Calculated properties

When Ruddlesden-Popper Sr2TiO4 (I4/mmm) is calculated with GW (G0W0@PBE), the calculated band gap Eg is 3.86 eV. As measured, it has a band gap of 3.52 eV (powder, 295 K, diffuse reflectance).